DFT results

P2ScTa (P4/mmm) by PBEsol (remark: without LO-TO splitting) -> highest zone-center phonon 411 cm⁻¹
Hf2NbSe2Te4 (P3m1), uniaxially strained by +0.5% along [11-20] by rVV10 (remark: without LO-TO splitting) -> highest zone-center phonon 231 cm⁻¹
Ga3BP4 (P-4m2), +2.25% biaxial strain in the (001) plane, other dimensions held by LDA (remark: without LO-TO splitting) -> highest zone-center phonon 614 cm⁻¹
Ni5Ta (Cmmm) by PET-OMat-S (machine-learned potential) (remark: without LO-TO splitting) -> highest zone-center phonon 265 cm⁻¹
Ag2CdSnTe4 (I-42m) by PBEsol (remark: without LO-TO splitting) -> highest zone-center phonon 179 cm⁻¹
MgGa2HfO6 (R3) by r²SCAN+D3(BJ) (remark: without LO-TO splitting) -> highest zone-center phonon 697 cm⁻¹
LaPt2Y (Amm2), (001)-plane biaxial strain: +1.6%, cell clamped out of plane by PBEsol (remark: without LO-TO splitting) -> highest zone-center phonon 147 cm⁻¹
Pb5S4Te (R-3m), under biaxial strain of -1% in the (11-20) plane by HSE06 (remark: without LO-TO splitting) -> highest zone-center phonon 234 cm⁻¹
CaCo2NSi2 (I4/mmm) by LDA (remark: without LO-TO splitting) -> highest zone-center phonon 985 cm⁻¹
zinc monoxide (P3m1) by HSE06 (remark: without LO-TO splitting) -> highest zone-center phonon 578 cm⁻¹; vs expt.: ZnO (P63mc): highest zone-centre phonon 552 cm⁻¹ (the silent B1 mode, at 10 K, by inelastic neutron scattering, on a single crystal)
C4Si3W (Amm2) by r²SCAN (remark: without LO-TO splitting) -> highest zone-center phonon 842 cm⁻¹
Mg2SSe (R-3m), under biaxial strain of -0.5% in the (0001) plane by PET-OMAD-S+D3(BJ) (machine-learned potential) (remark: without LO-TO splitting) -> highest zone-center phonon 354 cm⁻¹